First-principles data

Ni6Pt7Co (No. 12), [001] axis strained uniaxially by +1% by MACE-MPA-0 (machine-learned potential) → volume per atom 13.5 A^3/atom
FeAgF4 (No. 65), [100] axis strained uniaxially by -1.5% by PBE+U → largest on-site spin moment 4.276 μB, E_strained − E_unstrained 1.013 meV per atom, uniaxial tensile stress (negative in compression) -1.533 GPa
Mo5B6 (No. 65) by r2SCAN meta-GGA → volume per atom 9.8 A^3/atom
Te (No. 152) by DFT (PBE) → bulk modulus B 47 GPa; vs experimental value: bulk modulus = 24 GPa
Ni14MgSr3 (No. 160) by DFT (PBE) → unit cell dimension a 5.042 Å, unit-cell parameter c 35.86 Å
AlInSc2N4 (No. 10) by DFT (PBEsol) → E_f -1.24 eV per atom
Mo3WS3Se5 (No. 156) by PBE+D3(BJ) → volume per atom 18.8 A^3/atom
CuMg2 (No. 70) by DFT-LDA → electronic density of states near the Fermi level (within about 0.4 eV) 0.307 states/eV per atom
SnPtCuAg (No. 216) by DFT (PBEsol) → electronic density of states near the Fermi level (within about 0.2 eV) 0.328 states/eV per atom, average v_F 10.00 10⁵ m/s
AlAs, -3% (001) biaxial strain, out-of-plane dimension fixed by PET-OMat-S (machine-learned potential) (remark: without LO-TO splitting) → highest optical phonon frequency at Γ 375 cm^-1; vs experimental value: unstrained AlAs (zinc blende, F-43m): highest zone-centre phonon = 363 cm⁻¹ (Raman)
Ni2PtCo (No. 166) by r2SCAN+rVV10 → calculated E_g 0.00 eV
Al4ZnMgO8 (No. 216) by DFT (PBE) → unit cell dimension a 8.172 Å, ρ 3.963 g/cm^3, avg. NN distance r_NN 1.939 Å